DFT results

We ran PBEsol on GeSiP2O in No. 9 and found that its volume is 18.6 Å³/atom. When Sn2GeSiO8 in No. 35 (+1% (001) biaxial strain) is calculated with HSE06@PBE, the calculated band gap is 2.86 eV. When TaNb7N8 in No. 42 (uniaxial strain ∥ [001]: -2%) is calculated with PET-MAD-S 1.6 (machine-learned potential), the energy relative to the unstrained cell is 6.085 meV/atom and the uniaxial stress, positive in tension is -9.151 GPa. We ran LDA on a freestanding sheet of InNbS3 (biaxial strain ε∥ = +0.75%) and found that its mean distance to the nearest neighbour is 2.384 Å, its height between the outermost atoms is 6.180 Å, its shortest distance from In to its first shell of neighbours is 2.491 Å and its longest distance from In to its first shell of neighbours is 2.739 Å. We ran r2SCAN on ThSbTe in No. 129 and found that its bulk modulus is 73 GPa. We ran PBEsol on spinel CoCr2O4 in Fd-3m (-2.4% biaxial strain in the (001) plane) and found that its net moment is 1.27 μB/atom. When unstrained CoCr2O4 (normal cubic spinel, Fd-3m) is measured, the saturation moment per atom is 0.01143 μB (single crystal, magnetometry). When KLi6BiO6 in No. 166 (uniaxial strain ∥ [1-100]: +0.5%) is calculated with PBE (remark: without LO-TO splitting), the top optical phonon is 549 cm-1. We ran PBEsol on NiCuIn in No. 156 (under 10 GPa pressure) and found that its change in volume is -6.098 %. When Ru5Si3 in No. 55 (+1.6% (001) biaxial strain) is calculated with PET-OMat-S (machine-learned potential), the volume is 13.4 Å³/atom. When Mg4CdPdAs4 in No. 6 is calculated with MACE-MPA-0 (machine-learned potential) (remark: without LO-TO splitting), the top optical phonon is 258 cm-1. We ran PBEsol on FePtNi6 in No. 123 and found that its lattice constant a is 3.551 Å, its lattice constant c is 7.062 Å, its density is 11.25 g/cm³, its mean distance to the nearest neighbour is 2.465 Å, its shortest distance from Pt to its first shell of neighbours is 2.511 Å and its longest distance from Pt to its first shell of neighbours is 2.559 Å. When Mg2AuGe in No. 216 (using the Mg2CuGe cell parameters) is calculated with AM05, the calculated band gap is 0.00 eV.